cubic Ag2O [Pn-3m] by HSE => calculated band gap 1.17 eV; vs experimental value: band gap 1.2 eV
Sr8Be2GeSi5B4O28 [#3] by r²SCAN => calculated band gap 5.39 eV
Ca2TeBr2 [R3m] by HSE06+D3 => calculated band gap 3.25 eV
Fe2CoNi3 [Cmmm] by r²SCAN => calculated band gap 0.00 eV
AgMgBeAlTe4 [I-4] by HSE => calculated band gap 2.68 eV
ZnBe4Te5 [#82] by G0W0 with spin-orbit coupling => calculated band gap 2.96 eV
Tl2Hg2ZnS4 [#60] by HSE => calculated band gap 1.68 eV
(C2H6)(CH4)(HCl)2(PClF2) [#1] by HSE => calculated band gap 6.82 eV
Na3BiSe3 [R3c] by r2SCAN+rVV10 => calculated band gap 2.36 eV
MgGe2F6 [#31] by DD-r2SCANH with spin-orbit coupling => calculated band gap 8.39 eV
OF2 [Imm2] by HSE => calculated band gap 5.11 eV
BiZn4Sb7O16 [Pm] by HSE => calculated band gap 3.45 eV
W3MoTe2Se6 [#160] by HSE => calculated band gap 1.49 eV
K8Ba4Y4Se11SI3Br [#6] by r²SCAN => calculated band gap 2.31 eV
MnSc2S4 [Fd-3m] by r²SCAN => calculated band gap 1.59 eV
TiTaIrPtGe2 [#26] by HSE => calculated band gap 0.00 eV
ZnIn6As4Se4 [#216] by r2SCAN+rVV10 => calculated band gap 0.65 eV
PtSi2 [#64] by HSE => calculated band gap 0.00 eV
CsBi(CO3)2 [#4] by rev-vdW-DF2 => calculated band gap 3.90 eV
K3InSb2 [#72] by HSE => calculated band gap 1.45 eV
CdAl2SiP4 [#121] by r2SCAN+rVV10 => calculated band gap 1.92 eV
CsNaSn2Sb2 [#166] by HSE => calculated band gap 0.46 eV
MgGa2Se4 [#166] by HSE => calculated band gap 1.26 eV; vs experimental value: band gap 2.2 eV (290 K, optical absorption)
PbC2N2H7I2Br [#1] by HSE => calculated band gap 2.44 eV
BaCu2Se2 [I4/mmm] by DD-r2SCANH with spin-orbit coupling => calculated band gap 1.20 eV; vs experimental value: BaCu2Se2 (Pnma): band gap 1.63 eV (diffuse reflectance)
CdZnHf2N4 [#160] by HSE => calculated band gap 2.50 eV
CaSi2Se2 [#164] by r2SCAN+rVV10 => calculated band gap 0.68 eV
KHI2 [Pmn21] by r2SCANh => calculated band gap 5.07 eV
Zn2Pt2GeO8 [#12] by HSE => calculated band gap 2.04 eV
NaBi4Mg2O4F9 [#15] by G0W0 with spin-orbit coupling => calculated band gap 4.77 eV
LiDy2VO6 [#6] by r²SCAN (remark: 4f levels left out) => calculated band gap 1.35 eV
γ′-V2O5 [Pnma] by r2SCAN+U => calculated band gap 2.05 eV; vs experimental value: V2O5 (Pmmn): band gap 2.2 eV (indirect)